{"formula": "Mg3NiAs2O9", "sg": "C2/m", "xc": "PBE+U", "volume [Å³/atom]": 12.4}
{"formula": "potassium silver oxide (KAgO)", "sg": "I4/mmm", "xc": "DFT (LDA)", "volume [Å³/atom]": 20.4, "expt.": "volume = 22.40 Å³/atom (diffraction)"}
{"formula": "As2 In4 N1 P1", "sg": "P1", "xc": "DFT-PBE", "volume [Å³/atom]": 24.9}
{"formula": "Al2 As3 In2 Sb1", "sg": "Pm", "xc": "PBEsol+D3(BJ)", "volume [Å³/atom]": 26.2}
{"formula": "silver hafnium molybdenum fluoride (Ag2HfMoF12)", "sg": "Cmmm", "xc": "rev-vdW-DF2", "volume [Å³/atom]": 15.7}
{"formula": "iron manganese telluride (FeMn3Te4)", "sg": "C2/m", "xc": "DFT-PBE", "volume [Å³/atom]": 22.4}
{"formula": "Ge1 Hf1 O4", "sg": "Cmmm", "xc": "DFT (r2SCAN)", "volume [Å³/atom]": 10.9, "expt.": "Ge1 Hf1 O4 (I41/a): volume = 10.34 Å³/atom (diffraction)"}
{"formula": "InGa3N4", "sg": "P-4m2", "xc": "DFT-PBEsol", "volume [Å³/atom]": 12.3}
{"formula": "SiWO5", "sg": "I4mm", "case": "at 15 GPa", "xc": "PET-OMat-S (machine-learned potential)", "volume [Å³/atom]": 13.9}
{"formula": "fct CoPt", "xc": "MEAM (force field)", "volume [Å³/atom]": 13.5, "expt.": "volume = 13.34 Å³/atom (diffraction)"}
{"formula": "BaCaZr2O6", "sg": "Imm2", "xc": "DFT-PBE", "volume [Å³/atom]": 14.2}
{"formula": "niobium nitride (Nb5N6)", "sg": "P63/mcm", "case": "biaxially strained by -2.4% in the (10-10) plane", "xc": "MACE-MPA-0 (machine-learned potential)", "volume [Å³/atom]": 11.0, "expt.": "unstrained Nb5N6 (P63/mcm): volume = 11.02 Å³/atom (diffraction)"}
{"formula": "As1 P1 Ta2", "sg": "Imm2", "xc": "PET-OMat-S (machine-learned potential)", "volume [Å³/atom]": 16.7}
{"formula": "lutetium aluminum oxide (LuAlO3)", "sg": "Imma", "xc": "SevenNet-0 (machine-learned potential)", "volume [Å³/atom]": 10.1}
{"formula": "Ca2HfRuO6", "sg": "P4/mmm", "xc": "SevenNet-0 (machine-learned potential)", "volume [Å³/atom]": 13.0}
{"formula": "Al2 As4 Ga3 Sb1", "sg": "R3m", "case": "biaxially strained by +1.6% in the (0001) plane", "xc": "GFN1-xTB (tight binding)", "volume [Å³/atom]": 24.5}
{"formula": "barium strontium zirconium oxide (BaSrZr2O6)", "sg": "Cmmm", "xc": "SevenNet-0+D3(BJ) (machine-learned potential)", "volume [Å³/atom]": 14.7}
{"formula": "B7 In1 N8", "sg": "Amm2", "case": "external pressure of 1 GPa", "xc": "GFN1-xTB (tight binding)", "remark": "doubtful: it relaxed to a cell whose proportions differ from the given one's by over 8%", "volume [Å³/atom]": 10.9}
{"formula": "Mo-Ru compound MoRu", "sg": "P-6m2", "case": "biaxially strained by -1.2% in the (0001) plane", "xc": "r2SCAN+SOC", "volume [Å³/atom]": 14.3}
{"formula": "Ge3 Se4 Sn1", "sg": "Pm", "case": "-0.75% uniaxial strain parallel to [010]", "xc": "rev-vdW-DF2", "volume [Å³/atom]": 24.5}
{"formula": "Hg2 Se1 Te1", "sg": "R3m", "case": "-2% uniaxial strain parallel to [0001]", "xc": "PBE+D3", "volume [Å³/atom]": 32.2}
{"formula": "Ga2SiO5", "sg": "Pnma", "case": "-2% biaxial strain in the (010) plane", "xc": "DFT-PBE", "volume [Å³/atom]": 11.4}
{"formula": "Al2 As1 P1", "sg": "P-4m2", "xc": "DFT (LDA)", "volume [Å³/atom]": 21.2}
{"formula": "Si2GeSn", "sg": "R3m", "xc": "DFT-PBEsol", "volume [Å³/atom]": 24.0}
{"formula": "tungsten molybdenum iridium oxide (WMoIrO9)", "sg": "P4mm", "case": "external pressure of 3 GPa", "xc": "PET-OMAD-S (machine-learned potential)", "volume [Å³/atom]": 13.3}
{"formula": "Ge2 O5 Y2", "sg": "P-3m1", "xc": "rev-vdW-DF2", "volume [Å³/atom]": 14.7}
{"formula": "hafnium titanium molybdenum nitride (HfTi2MoN4)", "sg": "P3m1", "case": "external pressure of 4.5 GPa", "xc": "DFT-PBEsol", "volume [Å³/atom]": 9.8}
{"formula": "SrSnO3", "sg": "P63mc", "xc": "r2SCAN+rVV10", "volume [Å³/atom]": 16.0, "expt.": "SrSnO3 (Pnma): volume = 13.07 Å³/atom (diffraction)"}
{"formula": "cadmium aluminum gallium sulfide (CdAlGaS4)", "sg": "P2", "case": "-1% uniaxial strain parallel to [100]", "xc": "SevenNet-0 (machine-learned potential)", "volume [Å³/atom]": 23.4}
{"formula": "Ta-Mo-Co compound TaMoCo4", "sg": "F-43m", "xc": "DFT-PBE", "volume [Å³/atom]": 12.3}
{"formula": "Hf2TiVN4", "sg": "Cmmm", "xc": "MACE-MPA-0 (machine-learned potential)", "volume [Å³/atom]": 10.6}
{"formula": "HgZn3Se4", "sg": "P3m1", "xc": "PET-OMat-S+D3(BJ) (machine-learned potential)", "volume [Å³/atom]": 24.3}